Formula & Symmetry & Case & Method & Remark & Result & expt. \\
\hline
tetragonal La$_{2}$Zn$_{5}$In$_{3}$ & P$\bar{4}$m2 & - & PBEsol & - & volume per atom 21.4 Å3/atom & - \\
monoclinic InGaAlTe$_{3}$ & Cm & - & vdW-DF3-opt2 & doubtful: it includes the strain energy of another functional's geometry & formation energy per atom -0.33 eV atom⁻¹ & - \\
orthorhombic Ag$_{2}$AuCu$_{5}$ & Amm2 & at 10 GPa & r2SCAN & - & reflectivity R(λ = 589 nm) 78.29 %; refractive index n (λ = 589 nm) 0.847; 589 nm extinction coefficient 3.492; refractive index n (λ = 193 nm) 1.096; 193 nm extinction coefficient 1.495 & - \\
orthorhombic CrCu$_{2}$ & Pnma & - & PBEsol & not the ground state; doubtful & formation energy per atom 0.33 eV atom⁻¹ & - \\
tetragonal TeO$_{3}$ & P$\bar{4}$2$_{1}$c & - & MACE-MPA-0+D3(BJ) (machine-learned potential) & - & volume per atom 12.6 Å3/atom & TeO3 (R-3c): volume 11.35 Å³/atom (diffraction) \\
Ga5N3As2 & Cm & - & PBEsol & - & electronic density of states near the Fermi level (within about 0.2 eV) 0.058 states/eV per atom & - \\
orthorhombic Ta$_{11}$Cr & Cmmm & under biaxial strain of +2.4% in the (001) plane, other dimensions fixed & SCAN+rVV10 & - & electronic density of states near the Fermi level (within about 0.4 eV) 1.296 states/eV per atom & - \\
hexagonal Hf$_{2}$InN & P6$_{3}$/mmc & - & SevenNet-0 (machine-learned potential) & - & bulk modulus B 149 GPa & - \\
cubic ZrCo$_{5}$ & F$\bar{4}$3m & - & mBEEF & - & volume per atom 12.6 Å3/atom & - \\
tetragonal Cr$_{5}$Rh & P4/mmm & - & r2SCAN & doubtful & polycrystalline transverse sound velocity 3.642 km s⁻¹; Debye temperature from elastic constants 505.4 K & - \\
rhombohedral Cd$_{3}$Hg$_{2}$Se$_{4}$Te & R3m & - & Stillinger-Weber (force field) & without LO-TO splitting & highest phonon wavenumber at q = 0 (without LO–TO splitting) 251 1/cm & - \\
TaSi2 & Cmcm & - & HSE06 & - & electronic density of states near the Fermi level (within about 0.2 eV) 0.323 states/eV per atom & - \\
rhombohedral PtCo$_{3}$Ga$_{4}$ & R3 & antiferromagnetic order between adjacent (0001) planes & HSE06 & - & maximum local spin moment 1.643 μB & - \\
Zr3Pt2NiGe3 & P3m1 & -0.5% biaxial strain in the (11-20) plane & DSH+SOC & - & computed direct band gap 1.596 eV & - \\
tetragonal MgC$_{2}$ & P4$_{2}$/mnm & biaxially strained by +1.5% in the (100) plane & r2SCAN & - & hole effective mass (harmonic mean over directions) 1.428 m₀; ΔE vs. the undeformed cell 1.243 meV/atom; average in-plane stress (σ$_{xx}$ + σ$_{yy}$)/2 (tensile > 0) 1.075 GPa & - \\
monoclinic Ba$_{2}$Au$_{2}$Te$_{2}$Se & C2/m & - & HSE06 & - & computed energy gap 1.50 eV & - \\